First-principles data

According to r²SCAN, Ni5Pt6 [P1] has a density of 16.38 g/cm³, an energy relative to the most stable decomposition products of 48 meV per atom, a cohesive energy of the solid of 5.30 eV/atom and a total DOS at the Fermi energy of 0.79 per eV per atom.

At the r²SCAN level, Os₂VGe [Fm3̄m] shows a V/N of 14 Å³/atom.

According to r²SCAN, CoGaAl₂ [Pnma] has a ΔEf of -0.3 eV/atom.

At the r²SCAN level, the (010) facet of Fe₇Al [C2/m] shows a surface formation energy of 2.4 J m-2.

According to HSE, BaYNiO₄ [C2/m] has a ΔEf of -2.5 eV/atom.

According to r²SCAN, SrW₂O₇ [P1̄] has a ΔEf of -2.6 eV/atom.

According to r²SCAN, Ir has a ΔEf of 0.0 eV/atom.

According to r²SCAN, PtGaO₂ [R3̄m] has a bulk modulus B of 220 GPa.

At the r²SCAN+rVV10 level, CrSn₃P₄ [P3̄] shows a net magnetization of 0.3 μB per atom.

At the r²SCAN+U level, spinel CdCr2O4 [Fd-3m] shows a bulk modulus B of 186 GPa.

At the r²SCAN level, ordered Sc₀.₅In₀.₅N [I4₁/amd] shows a V/N of 12 Å³/atom.

According to PBEsol+DMFT at 600 K with a fixed double counting, paramagnetic, Ti₁₁CrGa₆ [P6̄2m] (double counting: fixed, bands: pbesol, kelvin: 600) has a DMFT gap in the paramagnetic phase of 0.0 eV, a DMFT mass enhancement of 1.39, a Sommerfeld coefficient γ per formula unit from DMFT of 75.7 mJ/(mol K²), a long-time local moment from DMFT of 1.46 μ_B and a DMFT instantaneous local magnetic moment of 2.67 μ_B.

At the r²SCAN level, the (110) facet of MgAl₂O₄ [I4̄] shows a surface formation energy of 1.4 J m-2. When MgAl2O4 (spinel, Fd-3m) is measured, the mean surface energy is 1.8 J/m² (surface enthalpy, derived indirectly, oxide melt solution calorimetry).

According to r²SCAN, BiO₂ [C2/c] has a V/N of 14 Å³/atom. Experiment gives it a volume of 13.98 Å³/atom (diffraction).

According to r²SCAN+U, Ni₃TiO₅ [P1̄] has a ΔEf of -1.9 eV/atom.

At the r²SCAN+rVV10 level, ordered In₀.₅Al₀.₅Sb [P4̄m2] shows a bulk modulus B of 52 GPa.

At the r²SCAN level, V₂Cr₃Si [P4/nmm] shows a net magnetization of 0.6 μB per atom.

At the r²SCAN+rVV10 level, Ni₂Au₂Se₅ [Pm] shows a maximum magnetic moment on an individual atom of 1.00 μ_B, a saturation magnetization of 0.00 T and an abs(P(EF)) of 0.00 %.

According to r²SCAN, the (111) facet of PbHg₂F₆ [Cmce] (remark: perhaps lowered by a distortion) has a surface formation energy of 0.3 J m-2.

At the r²SCAN+rVV10 level, the (213) facet of Cu₂MgGeSe₄ [I4̄] (remark: may be polar) shows a surface formation energy of 0.7 J m-2.

According to r²SCAN, the (101) surface of Pd2CoSi [Pnma] has a work function Φ of 4.6 eV.

At the r²SCAN+rVV10 level, TaFe₂As₃ [Amm2] shows a maximum magnetic moment on an individual atom of 2.42 μ_B, a saturation magnetization of 0.00 T, an abs(P(EF)) of 0.00 % and an energy gain of the FM state over the most stable alternative spin configuration of -72 meV per magnetic atom.

According to r²SCAN, La2CoNi9 [Immm] has an elastic shear modulus of 56 GPa and a Young's modulus of 149 GPa.

According to r²SCAN, AlTi2N3 [P3m1] has a V/N of 10 Å³/atom.